{"compound": "PbSi3C2Ge2", "space_group": "Pm, no. 6", "method": "DFT (PBE)", "shortest distance from Si to its first shell of neighbours [Å]": 1.846, "longest distance from Si to its first shell of neighbours [Å]": 3.211}
{"compound": "CoNiO4", "system": "two-dimensional structure", "method": "DFT (PBEsol)", "net magnetic moment [μB per atom]": 0.17}
{"compound": "SnGe5Se6", "space_group": "Pm", "method": "vdW-DF-C09", "remark": "doubtful: the gap is so narrow that the bands may be crossed or inverted", "computed smallest direct gap [eV]": 0.147}
{"compound": "tungsten trisulfide", "space_group": "P4/ncc, no. 130", "method": "PBE+D3(BJ)", "density [g/cm³]": 4.965, "mean distance to the nearest neighbour [Å]": 2.198, "lattice constant a [Å]": 5.819, "lattice constant c [Å]": 11.06, "shortest distance from W to another atom [Å]": 2.119}
{"compound": "Sr2AsH", "space_group": "P4/mmm, no. 123", "system": "(001) biaxial strain, ε = -3%", "method": "DFT (PBE)", "lattice constant a [Å]": 4.943, "lattice constant c [Å]": 4.143, "density [g/cm³]": 4.120, "mean distance to the nearest neighbour [Å]": 2.660, "shortest distance from As to its first shell of neighbours [Å]": 3.225, "longest distance from As to its first shell of neighbours [Å]": 3.225}
{"compound": "Hf2CB", "space_group": "R-3m", "method": "DFT (PBE)", "density of states within about 0.2 eV of the Fermi level [states/eV per atom]": 0.391, "mean Fermi velocity [10⁵ m/s]": 5.866}
{"compound": "RuOCl2", "system": "two-dimensional structure, isotropic in-plane strain of -1%", "method": "PET-MAD-S 1.6 (machine-learned potential)", "energy relative to the unstrained cell [meV/atom]": 3.358, "mean in-plane stress, positive in tension [N/m]": -1.709}
{"compound": "Cu2ScGaO4", "space_group": "P-3m1", "method": "DFT (PBEsol)", "computed band gap [eV]": 1.04}
{"compound": "ordered Cs0.5Li1.5S", "space_group": "P-3m1, no. 164", "method": "PBE+U", "hole mass (harmonic mean over directions) [m_e]": 2.594}
{"compound": "Cu2FeO2F", "space_group": "P-3m1, no. 164", "method": "PBE+U", "volume [Å³ per atom]": 10.9}
{"compound": "PdCoSi4", "space_group": "P4/mmm, no. 123", "method": "DFT (PBE)", "formation energy [eV per atom]": -0.35}
{"compound": "tetragonal CsPb2Cl5", "method": "DFT (PBEsol)", "lattice constant a [Å]": 8.005, "lattice constant c [Å]": 14.76, "density [g/cm³]": 5.087, "mean distance to the nearest neighbour [Å]": 2.894, "shortest distance from Pb to its first shell of neighbours [Å]": 2.767, "longest distance from Pb to its first shell of neighbours [Å]": 3.134, "measured": "a = 8.119, c = 14.749 Å (tetragonal layered, single crystal, 300 K, single-crystal X-ray diffraction)"}
{"compound": "Ta2NbC3", "space_group": "P-3m1, no. 164", "method": "DFT (r2SCAN)", "lattice constant a [Å]": 3.158, "lattice constant c [Å]": 7.749, "density [g/cm³]": 12.18, "mean distance to the nearest neighbour [Å]": 2.226}
{"compound": "marcasite-type iron diselenide", "space_group": "Pnnm, no. 58", "system": "-1.2% [010] uniaxial strain", "method": "GW (G0W0@PBE)", "remark": "doubtful", "computed band gap [eV]": 0.62, "measured": "unstrained FeSe2 (Pnnm): band gap = 0.9 eV"}
{"compound": "GeSi2N4", "space_group": "Cc, no. 9", "system": "-3% [001] uniaxial strain", "method": "GFN1-xTB (tight binding)", "computed band gap [eV]": 3.46}
{"compound": "TaNbSe5", "space_group": "P2/m, no. 10", "method": "MACE-MPA-0 (machine-learned potential)", "lowest optical phonon at the zone centre (negative if imaginary) [cm⁻¹]": 13.05}
{"compound": "CaPbSn2O6", "space_group": "P4/mmm, no. 123", "method": "DFT (PBEsol)", "mean electron effective mass [electron masses]": 0.24}
{"compound": "KMgBi", "space_group": "P4/nmm, no. 129", "system": "[100]–[001] shear strain: +1.5%", "method": "PET-OMAD-S (machine-learned potential)", "energy relative to the unstrained cell [meV/atom]": 0.216, "shear stress [GPa]": 0.145}
{"compound": "TiNi", "space_group": "P4/nmm", "method": "DFT (PBE)", "remark": "doubtful: it includes the strain energy of another functional's geometry", "formation energy [eV per atom]": -0.30, "measured": "TiNi (phase not stated): formation enthalpy = -66.53 kJ/mol (298 K)"}
{"compound": "Cd3Zn3Se2Te4", "space_group": "P3m1, no. 156", "method": "DFT (PBE)", "volume [Å³ per atom]": 30.7}
{"compound": "Co3Pt2Ni2", "space_group": "I4/mmm, no. 139", "method": "DFT (r2SCAN)", "density of states within about 0.2 eV of the Fermi level [states/eV per atom]": 0.958, "spin polarisation near the Fermi level [%]": -68.23, "largest spin moment on one atom [μB]": 2.055}
{"compound": "CoAg", "space_group": "P-6m2", "method": "DFT (PBEsol)", "volume [Å³ per atom]": 13.8}
{"compound": "LuAP", "space_group": "R3c, no. 161", "method": "HSE06@PBE", "computed smallest direct gap [eV]": 6.977}
{"compound": "calcium iridate", "space_group": "Cmcm, no. 63", "method": "optB88-vdW", "net magnetic moment [μB per atom]": 0.09, "measured": "saturation moment per atom = 0.008 μB (polycrystal, 5 K, SQUID magnetometry)"}